Calculated properties

According to r²SCAN, Na4CuO4 [P-1] has a volume per atom of 13.4 Å³ per atom.

According to r²SCAN+rVV10, Ni2V3Si [#227] has a computed band gap Eg of 0.00 eV.

According to r²SCAN+rVV10, HgTl2Sb2Te5 [#8] has a volume per atom of 33.7 Å³ per atom.

When RbGeBr3 (perovskite) is measured, the band gap is 2.74 eV. At the HSE level, rubidium germanium bromide (RbGeBr3) [#33] shows a computed band gap Eg of 2.83 eV.

According to r²SCAN, YSc4N5 [I4/mmm] has a shear modulus of 155 GPa and an elastic modulus (E) of 368 GPa.

According to r²SCAN, AgTlTe2 [#122] has a crystal density of 6.68 g/cc, an energy above the convex hull of competing phases of 29 meV atom⁻¹ and a D(EF) of 0.01 per eV per atom.

At the r²SCAN level, NbFe4Si2 [P42/mnm] shows a magnetic moment of 1.33 μ_B/atom.

According to HSE, strontium zinc oxysulfide (SrZnOS) [#186] has a computed band gap Eg of 3.88 eV.

According to r²SCAN+rVV10, LiOH·3H2O [#1] has a volume per atom of 6.8 Å³ per atom.

According to r²SCAN+rVV10, AlPbF7 [#67] has a volume per atom of 11.6 Å³ per atom.

At the r²SCAN+U level, V2BiKO6 [#107] shows a volume per atom of 13.5 Å³ per atom.

As measured, SrTaO2N (I4/mcm) has an optical gap of 2.1 eV (powder, diffuse reflectance onset). At the G0W0 with spin-orbit coupling level, strontium tantalum oxynitride (SrTaO2N) [#46] shows a computed band gap Eg of 2.68 eV.

According to r²SCAN, Sn3Ni3Sr2O12 [#5] has a volume per atom of 14.2 Å³ per atom.

At the GGA-PBE level, PtLi2 [#225] shows a magnetic moment of 0.00 μ_B/atom.

According to r²SCAN, FeNiAl2Si [P3m1] has a bulk modulus K of 151 GPa.

At the HSE level, IrCdNa2O4 [#12] shows a computed direct gap Eg^dir of 1.34 eV.

In experiments on AlP3O9 (Cc), the volume is 11.39 Å³/atom (diffraction). According to LDA, C-type aluminum metaphosphate (compare: mixture) has a V0 (LDA) of 11.17 Å³ per atom and a formation energy in the local density approximation of -2.700 eV/atom.

According to r²SCAN, NaMn2AsSe [P4mm] has a heat of formation of -0.79 eV/atom.

At the r²SCAN level, TaAuAl [P4122] shows a bulk modulus K of 190 GPa.

At the r²SCAN+rVV10 level, Rb2CaPbBr6 [C2/m] shows a magnetic moment of 0.00 μ_B/atom.

According to r²SCAN, Pb2Au3P2 [#166] has a crystal density of 10.64 g/cc and a D(EF) of 0.205 per eV per atom.

At the r²SCAN level, Al2BaSiO6 [#1] shows a crystal density of 3.88 g/cc, an energy above the convex hull of competing phases of 83 meV atom⁻¹ and a crystal binding energy relative to isolated atoms of 6.30 eV/atom.

At the G0W0 from r²SCAN level, spinel CdY2Se4 (gap: G0W0, wavelength: 589, thickness: 500) shows a computed G0W0 band gap used for the scissor correction of the spectrum of 2.02 eV.

At the HSE level, manganese carbodiimide (MnCN2) [#62] shows a computed direct gap Eg^dir of 4.00 eV.